Pt2Pd3 in C2/m by EAM (force field) → mean atomic volume 14.7 Å^3/atom
In2NP in P3m1, trigonal by PBEsol → mean atomic volume 20.1 Å^3/atom
magnesia in Fm-3m, cubic by PW91 → mean atomic volume 9.6 Å^3/atom [expt.: volume 9.35 Å³/atom (300 K, diffraction)]
lithium zinc phosphide in F-43m, cubic by PET-OMat-S (machine-learned potential) → mean atomic volume 15.8 Å^3/atom [expt.: volume 16.08 Å³/atom (diffraction)]
SnGeSi22 in P1 by PET-OMAD-S (machine-learned potential) → mean atomic volume 20.6 Å^3/atom
GeCSi10 in Cm, monoclinic by r2SCAN → mean atomic volume 18.6 Å^3/atom
FePtNi in P3m1 by PET-OMat-S (machine-learned potential) → mean atomic volume 13.0 Å^3/atom
Au4Ag in R-3m, rhombohedral by PET-OMat-S (machine-learned potential) → mean atomic volume 17.9 Å^3/atom
germanium monotelluride in P4/nmm, tetragonal by PET-OMat-S (machine-learned potential) → mean atomic volume 27.0 Å^3/atom [expt.: GeTe (Fm-3m): volume 27.27 Å³/atom (diffraction)]
Si2CGe in Cm, monoclinic by PBE → mean atomic volume 15.3 Å^3/atom
4H diamond (carbon) by PBE → mean atomic volume 5.7 Å^3/atom [expt.: C (Fd-3m): volume 5.67 Å³/atom (323 K, diffraction)]
FeCoNi in I4mm by PBEsol → mean atomic volume 10.7 Å^3/atom
NiCu in P-6m2 by PBEsol → mean atomic volume 10.8 Å^3/atom
InGa3As4 in Amm2, orthorhombic by PET-OMat-S (machine-learned potential) → mean atomic volume 25.3 Å^3/atom
ScZrCu2 in P4/mmm by PBEsol → mean atomic volume 16.6 Å^3/atom
Li3Al2GaO6 in C2/m, monoclinic by r²SCAN+D3(BJ)-ATM → mean atomic volume 8.2 Å^3/atom